DFT results

| Compound | Symmetry | System | Functional | Result | experiment |
|---|---|---|---|---|---|
| AgZr<sub>3</sub> | No. 123 | ε<sub>biaxial</sub> = -1%, strain plane (001) | DFT (PBEsol) | unit-cell parameter a 4.301 Å; length of lattice vector c 4.403 Å | unstrained AgZr3 (P4/mmm): a = 4.566, c = 3.986 Å (diffraction) |
| InPd<sub>2</sub>La | No. 194 | tin dopant on an indium site (Sn<sub>In</sub>), site fraction 1/8 | DFT (PBEsol) | unit-cell parameter a 4.625 Å; length of lattice vector c 9.218 Å; average nearest-neighbor distance at the 6-coordinate dopant site 2.761 Å; relative change in mean atomic volume 0.053 % | - |
| HfN | No. 194 | ε<sub>biaxial</sub> = -3%, strain plane (0001) | DFT (PBE) | unit-cell parameter a 3.056 Å; length of lattice vector c 5.535 Å | - |
| IrTi<sub>3</sub>Si<sub>4</sub> | No. 6 | aluminum dopant on a silicon site (Al<sub>Si</sub>) (site 1 of 4), site fraction 1/16 | DFT (PBEsol) | unit-cell parameter a 4.919 Å; unit-cell parameter b 3.782 Å; length of lattice vector c 6.114 Å; average nearest-neighbor distance at the 9-coordinate dopant site 2.585 Å; relative change in mean atomic volume 0.596 % | - |